First-principles data

At the r²SCAN+D3(BJ) level, C34H42N6NiS4 [P-1] (at 1 GPa) shows a V/N of 9 Å3/atom. In the lab, C34H42N6NiS4 (P-1) at ambient pressure shows a volume of 10.96 Å³/atom (296 K, diffraction).